{"compound": "GeMgSr", "space_group": "P4/nmm", "method": "r2SCAN", "energy of formation [eV per atom]": -0.64}
{"compound": "Zr5Ti3N8", "space_group": "R-3m", "method": "r2SCAN", "energy of formation [eV per atom]": -1.89}
{"compound": "LiTiAl6", "space_group": "P4/mmm", "method": "r2SCAN", "energy of formation [eV per atom]": -0.28}
{"compound": "rock-salt TaC", "space_group": "Fm-3m", "experiment": "formation enthalpy = -146.5 kJ/mol, or -0.7592 eV/atom (298 K)", "method": "r2SCAN", "energy of formation [eV per atom]": -0.69}
{"compound": "beta-K2SO4-type cesium selenate", "experiment": "formation enthalpy = -1138.7 kJ/mol (single crystal, 298.15 K, solution calorimetry)", "method": "r²SCAN+rVV10", "energy of formation [eV per atom]": -1.62}
{"compound": "Mg2Ir5GeB2", "space_group": "P4/mbm", "method": "r2SCAN", "energy of formation [eV per atom]": -0.55}
{"compound": "Ca2O8Pt3", "space_group": "R-3m", "method": "r2SCAN", "energy of formation [eV per atom]": -1.54}
{"compound": "HfPt2Si", "space_group": "Cmcm", "method": "r2SCAN", "energy of formation [eV per atom]": -1.09}
{"compound": "GeSc2", "space_group": "Pnma", "method": "r2SCAN", "energy of formation [eV per atom]": -0.74}
{"compound": "β-GaO(OH)", "space_group": "Pmn21", "experiment": "GaO(OH) (Pnma): formation enthalpy = -705.1 kJ/mol (powder, from solubility measurements and heat-capacity entropy)", "method": "r2SCAN", "energy of formation [eV per atom]": -1.71}
{"compound": "Rh3Y7", "space_group": "P63mc", "method": "r2SCAN", "energy of formation [eV per atom]": -0.61}
{"compound": "PuSe5Y4", "space_group": "Immm", "method": "r2SCAN", "energy of formation [eV per atom]": -2.01}
{"compound": "NiTe2V", "space_group": "Pmna", "method": "r2SCAN", "energy of formation [eV per atom]": -0.41}
{"compound": "α-titanium silicon carbide", "method": "r2SCAN", "energy of formation [eV per atom]": -0.93}
{"compound": "K2HfO3", "space_group": "P63/mcm", "method": "r2SCAN", "energy of formation [eV per atom]": -2.75}
{"compound": "Mn3FeSi4", "space_group": "R3", "method": "r2SCAN", "energy of formation [eV per atom]": -0.32}
{"compound": "L21 Fe2SiV", "method": "r2SCAN", "energy of formation [eV per atom]": -0.36}
{"compound": "Al5LaNi2", "space_group": "Immm", "method": "r2SCAN", "energy of formation [eV per atom]": -0.64}
{"compound": "ordered Mg0.5Hg0.5SnP2", "space_group": "I-4", "method": "r2SCAN", "energy of formation [eV per atom]": -0.21}
{"compound": "Co2S3Sn3", "space_group": "R-3", "method": "r2SCAN", "energy of formation [eV per atom]": -0.40}
{"compound": "C2CrTi", "space_group": "R-3m", "method": "r2SCAN", "energy of formation [eV per atom]": -0.42}
{"compound": "bismuth tantalate (BiTaO4)", "space_group": "Pnna", "method": "r2SCAN", "energy of formation [eV per atom]": -2.43}
{"compound": "Cd8NaPd4", "space_group": "I4/mmm", "method": "r2SCAN", "energy of formation [eV per atom]": -0.34}
{"compound": "Y2CuAl3", "space_group": "Cm", "method": "r2SCAN", "energy of formation [eV per atom]": -0.50}
{"compound": "zincblende Sn0.5Ge0.5", "method": "r2SCAN", "energy of formation [eV per atom]": 0.03}
{"compound": "Co2FeY2", "space_group": "Immm", "method": "r2SCAN", "energy of formation [eV per atom]": -0.08}
{"compound": "yttrium pyrogermanate (Y2Ge2O7)", "space_group": "P21/c", "method": "r2SCAN", "energy of formation [eV per atom]": -2.81}
{"compound": "pyrite-type N2Si", "method": "r2SCAN", "energy of formation [eV per atom]": -0.62}
{"compound": "TiSi2-type titanium digermanide", "method": "r2SCAN", "energy of formation [eV per atom]": -0.40}
{"compound": "Pb3Y5", "space_group": "P63/mcm", "experiment": "formation enthalpy = -519 kJ/mol, or -0.672 eV per atom (give or take 0.037, by direct synthesis calorimetry)", "method": "r2SCAN", "energy of formation [eV per atom]": -0.74}
{"compound": "C2SbZr3", "space_group": "P63/mmc", "method": "r2SCAN", "energy of formation [eV per atom]": -0.95}
{"compound": "Ge3Te2Se", "space_group": "P3m1", "method": "r²SCAN+rVV10", "energy of formation [eV per atom]": -0.08}